Computed values

BNH5F (space group Cmc21) | rev-vdW-DF2 | calculated lowest direct bandgap 6.051 eV
tetragonal Ta-Ru compound Ta$_3$Ru (space group No. 123), -1.5% (001) biaxial strain | DFT (r2SCAN) | unit cell dimension a 3.156 Å | c lattice constant 6.672 Å | calculated density 16.09 g/cm^3 | avg. NN distance r$_{NN}$ 2.769 Å | minimum first-shell distance around Ta 2.752 Å | maximum first-shell Ta–neighbour separation r$_{max}$ 3.450 Å
tetragonal Mn-Pt-Ni compound MnPt$_3$Ni$_4$ (space group No. 123) | DFT (PBEsol) (remark: not the ground state) | lowest Γ-point phonon frequency excluding acoustic modes (imaginary reported as negative) 59.70 cm-1
rhombohedral In$_3$S$_4$ (indium sulfide) (space group No. 166) | SCAN+rVV10 | calculated E$_{gap}$ 0.00 eV
rhombohedral Hf$_5$ZrO$_3$ (hafnium zirconium oxide) (space group No. 146) | MACE-MPA-0 (machine-learned potential) | formation enthalpy -1.79 eV atom⁻¹
CBrAs (space group R3m), -1.5% biaxial strain in the (0001) plane | PET-OMat-S+D3(BJ) (machine-learned potential) | volume per atom 27.6 Å^3/atom
rhombohedral InGaMgSe$_4$ (indium gallium magnesium selenide) (space group No. 160) | HISS | volume per atom 25.5 Å^3/atom
orthorhombic Co-In compound CoIn$_2$ (space group No. 70), at 7.5 GPa | DFT (r2SCAN) | unit cell dimension a 5.077 Å | lattice constant b 9.228 Å | c lattice constant 17.31 Å | calculated density 9.452 g/cm^3 | avg. NN distance r$_{NN}$ 2.608 Å | minimum first-shell distance around Co 2.597 Å; vs observed: CoIn2 (CuMg2 type, Fddd) at ambient pressure: density = 8.68 g/cm³; CoIn2 (Fddd): a = 5.282, b = 9.402, c = 17.846 Å (diffraction, on the paper's own axes)